Calculated properties

At the DFT (r2SCAN) level, Co$_{5}$IrTi$_{2}$ (#38) shows a V/N of 11.8 Å³ per atom. According to optB88-vdW, CuScS$_{2}$ (#156) has a V/N of 18.4 Å³ per atom. In experiments on it, the volume is 18.40 Å³/atom (diffraction). According to MACE-MPA-0 (machine-learned potential), Zr$_{3}$CuN$_{4}$ (#139) has a V/N of 11.8 Å³ per atom. According to optPBE-vdW, LuMoO4Cl (P-1) (+1% biaxial strain in the (001) plane) has a V/N of 17.4 Å³ per atom.